DFT results

| Formula | Space group | Case | Functional | Remark | Result | lab value |
|---|---|---|---|---|---|---|
| ordered InP₀.₅As₀.₅(11-20) surface | P3m1 | 8.4 Å thick | PBE0@PBE | - | IP 5.9 eV | - |
| Au₄Cu₅Zn₃ | P321 | - | DFT-PBE | - | mean density of states in a window of roughly ±0.4 eV centred on EF 0.300 states/eV per atom; mixing enthalpy with respect to P-6m2 Cu₃Zn and P-6m2 Au₃Zn -3.589 meV atom⁻¹ | - |
| CoNiSi₃V | R3m | Ru on the Co site, 14.3% Ru doping | DFT-PBEsol | - | cell length a 3.793 angstrom; unit-cell edge length c 18.90 angstrom; mean dopant–neighbour distance over the 8 closest atoms 2.401 angstrom; relative change in volume per atom 1.496 % | - |
| bridgmanite (magnesium metasilicate) | - | (001) surface, 4.8 Å thick | DFT-PBEsol | - | IP 6.0 eV | - |
| ordered Sr₀.₅Ca₀.₅Cl₂ | R-3m | - | HSE06@PBE | - | computed E_gap 6.4 eV | - |
| ordered W₀.₅Mo₀.₅Ge(10-10) surface | P-3m1 | 10.9 Å thick | DFT-PBEsol | - | mean density of states in a window of roughly ±0.2 eV centred on EF 0.705 states/eV per atom | - |
| CFeO₂Sr | P4/mmm | N on the C site, 25% N doping | DFT-PBEsol | - | mean density of states in a window of roughly ±0.4 eV centred on EF 0.399 states/eV per atom; near-EF spin polarization -28.10 %; total spin magnetic moment of the cell 7.515 μ_B; highest spin moment of any atom 1.978 μ_B | - |
| PbSSe₂Sn₂ | P-3m1 | - | DFT-PBEsol | without LO-TO splitting | top zone-centre optical mode 197 cm^-1 | - |
| silver aluminum ditelluride(110) surface | I-42d | 8.8 Å thick | DFT (LDA) | - | IP 5.5 eV | - |
| silicon(IV) sulfide | P2₁/c | - | PET-OMAD-S+D3(BJ) (machine-learned potential) | - | V/N 21 Å^3/atom | SiS2 (I-42d): volume = 21.34 Å³/atom (diffraction) |
| TiWCu2 | P4mm | - | EAM (force field) | doubtful: it relaxed to a cell whose proportions differ from the given one's by over 8% | V/N 15 Å^3/atom | - |
| CoFePd₂(110) surface | Pmmm | 8.8 Å thick | DFT (LDA) | - | work function φ 5.3 eV | - |
| ordered In₀.₅Ga₀.₅Se₀.₅Te₀.₅ | Cm | two-dimensional (2D) nanosheet, 2-layer stack | HSE06@PBE | - | computed direct gap Eg,dir 1.527 eV | - |
| Ba2LaTaO6 | R-3 | neutral Li interstitial, 30-atom cell, from the pure elements | r²SCAN+D3(BJ) | - | E_f 1.9 eV | - |
| ordered In₀.₅Ga₀.₂₅Al₀.₂₅Sb(010) surface | Cm | 11.4 Å thick | DFT-PBE | - | electron affinity χ 4.0 eV | - |
| ordered Zr₀.₅Ti₀.₅O₂ | Pmma | - | DFT-r2SCAN | - | V/N 13 Å^3/atom | - |
| Ru3IrO8 | Pmmm | - | MACE-MPA-0 (machine-learned potential) | - | B0 242 GPa | - |
| magnesium metastannate | R32 | - | DFT-PBEsol | - | cell length a 5.256 angstrom; unit-cell edge length c 14.19 angstrom; volumetric mass density 5.607 g cm⁻³; ⟨dNN⟩ 2.046 angstrom; mean Mg–neighbor distance (6 nearest neighbors) 2.119 angstrom | - |
| MgZr | R-3m | (11-20) surface, 10.6 Å film | optB88-vdW | - | mean density of states in a window of roughly ±0.2 eV centred on EF 0.992 states/eV per atom | - |
| Mo3TlTe3 | P63/m | - | PET-OMat-S (machine-learned potential) | - | formation energy -0.3 eV/atom | - |
| B₂LuS₆Sc | R-3 | Pb on the Lu site, substituted fraction x = 1/4 | HSE03 | doubtful | total spin magnetic moment of the cell 1 μ_B | - |
| ordered Hf₀.₅Ti₀.₅TaSi₄ | Cm | - | optB88-vdW | - | mean density of states in a window of roughly ±0.4 eV centred on EF 0.400 states/eV per atom | - |
| GeO₈Zr₃ | Cmmm | N on the O site (site 2 of 3), substituted fraction x = 1/16 | HSE06@PBE | - | computed energy gap between occupied and unoccupied states 2.508 eV; total spin magnetic moment of the cell 1 μ_B; highest spin moment of any atom 0.283 μ_B | - |
| ordered Na₀.₅Li₀.₅Cl(11-20) surface | R-3m | 7.5 Å thick | HSE06@PBE | - | electron affinity χ 1.5 eV | - |